## tetragonal ZnAu₃ (P4/mmm)
PET-OMAD-S (machine-learned potential) results
volume: 16.1 Å³ per atom
experimental value: ZnAu3 (Cmce): volume 16.26 Å³/atom (diffraction)

## KB3S5 (P1), +1.2% uniaxial strain along [010]
r2SCAN+D3(BJ) results
volume: 20.2 Å³ per atom

## hexagonal ScKO₂ (P6₃/mmc)
B1WC results
theoretical lowest direct bandgap: 5.811 eV

## tetragonal Sr₂PBr (I4₁/amd)
HSE results
formation energy per atom: -1.72 eV per atom

## hexagonal molybdenum dinitride (MoN₂) (P6̄m2), +1.5% biaxial strain parallel to (0001)
MACE-MPA-0+D3(BJ) (machine-learned potential) results
volume: 9.5 Å³ per atom

## cubic GaTi₇N₂ (Fm3̄m)
SevenNet-0 (machine-learned potential) results
volume: 14.3 Å³ per atom

## monoclinic TiZr₂Se₄Te₂ (C2/m)
rVV10 results
bulk modulus K: 31 GPa

## trigonal SnTaS₃Te (P3m1)
HSE06+D3(BJ) results
formation energy per atom: -0.65 eV per atom

## monoclinic Ga₂InCu₃Te₆ (Cm)
GGA-PBEsol results
electronic DOS in a window of about ±0.4 eV centered on the Fermi energy: 0.182 states/eV per atom
G_VRH: 19.21 GPa
Young's modulus (Voigt–Reuss–Hill average): 51.38 GPa
maximum phonon frequency at Γ (simulation cell): 224.9 1/cm
ΔH_mix relative to CuGaTe₂ (R3m) and CuInTe₂ (R3m): 0.049 meV/atom
Poisson's ratio (Hill): 0.338

## monoclinic VNb₂CN₂ (Cm)
PET-OMat-S (machine-learned potential) results
formation energy per atom: -0.85 eV per atom

## wolframite-type indium orthovanadate, -0.75% biaxial strain parallel to (100)
r2SCAN+SOC results
strain energy: 1.005 meV/atom
avg. in-plane stress (+ = tension): -1.965 GPa

## Al4CoNi (P2/m)
PET-OMat-S (machine-learned potential) results
volume: 13.1 Å³ per atom

## Al2SnSe (I-42d)
r2SCAN+D3(BJ) results
volume: 26.5 Å³ per atom

## YZr2N3 (I4/mmm), +1% biaxial strain in the (001) plane, other dimensions held
GGA-PBEsol results
remark: without LO-TO splitting
highest-frequency Γ mode without LO–TO splitting: 509 1/cm

## stibnite-type bismuth sulphide, uniaxial strain ε = -0.8% along [001]
DFT-LDA results
strain energy: 0.296 meV/atom
uniaxial normal stress (compression negative): -0.507 GPa

## rutile SnO2 (P42/mnm)
HSE results
volume: 12.0 Å³ per atom
experimental value: volume 11.91 Å³/atom (diffraction)

## rhombohedral indium gallium zinc oxide (InGaZnO₄) (R3m)
r²SCAN results
volume: 11.6 Å³ per atom

## tetragonal AlCaSr₂ (P4mm)
HSE results
formation energy per atom: -0.05 eV per atom

## CaBiS2Br (C2/m), +3% biaxial strain in the (010) plane, other dimensions held
r²SCAN results
theoretical lowest direct bandgap: 2.413 eV

## tetragonal V₂GaYO₈ (I4̄)
HSEsol results
theoretical lowest direct bandgap: 3.312 eV

## monoclinic CuAuCs₄As₂ (C2/m), at 2 GPa
DD-r2SCANH results
theoretical lowest direct bandgap: 1.915 eV

## orthorhombic WScN₃ (Ama2)
r²SCAN results
density: 6.796 g/cm^3
⟨dNN⟩: 1.902 angstrom
unit cell dimension a: 3.605 angstrom
cell parameter along the b axis: 14.42 angstrom
lattice parameter c: 5.090 angstrom
average distance from the Sc site to its 6 nearest neighbors: 2.275 angstrom

## orthorhombic RuIrSi₂ (Pmn2₁)
PET-OMat-S (machine-learned potential) results
G_VRH: 110.2 GPa
Young's modulus (Voigt–Reuss–Hill average): 283.4 GPa
Poisson's ratio (Hill): 0.286
polycrystalline P-wave velocity: 5.929 km/s
polycrystalline shear wave velocity: 3.247 km/s
ΘD (elastic): 448.5 K

## monoclinic Ga₂Cu₄PtNi₅ (C2/m)
GGA-PBEsol results
polycrystalline P-wave velocity: 5.205 km/s
polycrystalline shear wave velocity: 2.507 km/s
ΘD (elastic): 370.8 K